Simulation summary

PBE+D3(BJ) predicts that PbSnO2 (P4/nmm) has a unit-cell parameter a of 3.926 Å, a length of lattice vector c of 9.839 Å, a crystal density of 7.838 g cm⁻³, a ⟨d_NN⟩ of 2.278 Å and a mean spacing of neighbouring layers of 4.919 Å.

GGA-PBEsol predicts that Ge3Si (P3m1) has a unit-cell parameter a of 3.948 Å and a length of lattice vector c of 13.01 Å.

GGA-PBE gives an isolated sheet of TaSe2 a unit-cell parameter a of 3.473 Å and a thickness excluding van der Waals radii of 3.358 Å.

GGA-PBE predicts that substitutional Te on the Sb site in InAlPSb (R3m) (1 in 7) has a unit-cell parameter a of 4.280 Å, a length of lattice vector c of 21.35 Å, a ⟨d_NN⟩ (dopant site, 4-fold coordination) of 2.833 Å and a change in average atomic volume of 0.704 %.

GGA-PBEsol predicts that covellite CuS has a unit-cell parameter a of 3.744 Å and a length of lattice vector c of 16.19 Å. In the lab, it shows a = 3.792, c = 16.34 Å (covellite).

GGA-PBEsol predicts that substitutional C on the N site (site 4 of 6) in GaSc2Al3N6 (Amm2) (1 in 12) has a unit-cell parameter a of 4.313 Å, a lattice constant b of 4.310 Å, a length of lattice vector c of 12.51 Å, a ⟨d_NN⟩ (dopant site, 6-fold coordination) of 2.131 Å and a change in average atomic volume of 1.119 %.

GGA-PBEsol predicts that substitutional Zn on the Co site in CoPdNi (P-3m1) (12.5% Zn) has a unit-cell parameter a of 2.596 Å, a length of lattice vector c of 12.42 Å, a ⟨d_NN⟩ (dopant site, 12-fold coordination) of 2.578 Å and a change in average atomic volume of 0.789 %.

GGA-PBE gives Hf2CN (C2) a unit-cell parameter a of 5.625 Å, a lattice constant b of 9.742 Å and a length of lattice vector c of 5.631 Å.

rev-vdW-DF2 gives HfSnS2Se2 (P3m1) a unit-cell parameter a of 3.733 Å and a length of lattice vector c of 12.14 Å.

r²SCAN predicts that substitutional vanadium on the Zr site in AlZr (P-6m2) (1 in 18) has a unit-cell parameter a of 3.050 Å, a length of lattice vector c of 4.871 Å, a ⟨d_NN⟩ (dopant site, 12-fold coordination) of 2.938 Å and a change in average atomic volume of -1.443 %.

GGA-PBEsol predicts that substitutional Se on the P site (site 9 of 10) in Ga10AlInP10As2 (P1) (1 in 10) has a unit-cell parameter a of 7.773 Å, a lattice constant b of 7.942 Å, a length of lattice vector c of 10.30 Å, a ⟨d_NN⟩ (dopant site, 4-fold coordination) of 2.534 Å and a change in average atomic volume of 1.343 %.

GGA-PBE gives substitutional Fe on the Cu site in SrCu3Sn4O12 (Im-3) (1 in 6) a unit-cell parameter a of 7.819 Å, a ⟨d_NN⟩ (dopant site, 4-fold coordination) of 2.031 Å and a change in average atomic volume of 0.660 %.

GGA-PBE predicts that B1 VC has a unit-cell parameter a of 4.154 Å, a crystal density of 5.834 g cm⁻³, a ⟨d_NN⟩ of 2.077 Å and a smallest interatomic separation of 2.077 Å. Measurements on it find a = 4.18 Å (NaCl type) and a density of 5.649 g/cm³ (cubic).

GGA-PBEsol predicts that Ge2Bi2Se5 (Cm) has a unit-cell parameter a of 12.76 Å, a lattice constant b of 5.735 Å, a length of lattice vector c of 9.046 Å, a crystal density of 6.593 g cm⁻³, a ⟨d_NN⟩ of 2.658 Å and an average distance between Bi and its 6 nearest neighbours of 2.919 Å.

GGA-PBEsol predicts that InGaAl4P6 (C222) has a unit-cell parameter a of 5.538 Å, a lattice constant b of 16.54 Å and a length of lattice vector c of 5.538 Å.

r²SCAN predicts that substitutional Y on the Hf site in HfZrO4 (Pban) (1 in 4) has a unit-cell parameter a of 5.118 Å, a lattice constant b of 5.185 Å, a length of lattice vector c of 5.145 Å, a ⟨d_NN⟩ (dopant site, 4-fold coordination) of 2.282 Å and a change in average atomic volume of 2.285 %.

GGA-PBEsol predicts that Sr2Ni2SiGe (Pmm2) has a unit-cell parameter a of 3.997 Å, a lattice constant b of 4.617 Å and a length of lattice vector c of 6.929 Å.

GGA-PBEsol predicts that substitutional Nb on the Zr site (4-fold site) in Zr3Ge3N8 (R-3m) (8.33% Nb) has a unit-cell parameter a of 6.073 Å, a length of lattice vector c of 15.48 Å, a ⟨d_NN⟩ (dopant site, 4-fold coordination) of 1.963 Å and a change in average atomic volume of -0.287 %.

r²SCAN predicts that TaMoC2 (P-6m2) has a unit-cell parameter a of 2.976 Å and a length of lattice vector c of 5.700 Å.

PBE+D3(BJ) predicts that Cd substituting for In in InGaSe2 (P-3m1) (1 in 8) has a unit-cell parameter a of 3.913 Å, a length of lattice vector c of 16.19 Å, a ⟨d_NN⟩ (dopant site, 4-fold coordination) of 2.618 Å and a change in average atomic volume of -0.858 %.

r²SCAN gives substitutional P on the Se site (site 2 of 2) in Cd2SSe (R3m) (12.5% P) a unit-cell parameter a of 4.221 Å, a length of lattice vector c of 41.87 Å, a ⟨d_NN⟩ (dopant site, 4-fold coordination) of 2.521 Å and a change in average atomic volume of -0.798 %.

r²SCAN predicts that epsilon-Au3In has a unit-cell parameter a of 4.726 Å, a lattice constant b of 6.008 Å and a length of lattice vector c of 5.193 Å. Experimentally, it has a = 4.746, b = 5.864, c = 5.168 Å (diffraction, on the paper's own axes).

GGA-PBE gives substitutional Ge on the Ga site (next to 8 Ga, 3 W and 1 Zr) in ZrWGa6 (C2/m) (8.33% Ge) a unit-cell parameter a of 9.557 Å, a lattice constant b of 3.944 Å, a length of lattice vector c of 7.652 Å, a ⟨d_NN⟩ (dopant site, 12-fold coordination) of 2.856 Å and a change in average atomic volume of 0.728 %.

GGA-PBEsol gives substitutional Al on the Ga site in InGaN2 (P-4m2) (1 in 8) a unit-cell parameter a of 3.331 Å, a length of lattice vector c of 4.775 Å, a ⟨d_NN⟩ (dopant site, 4-fold coordination) of 1.919 Å and a change in average atomic volume of -0.454 %.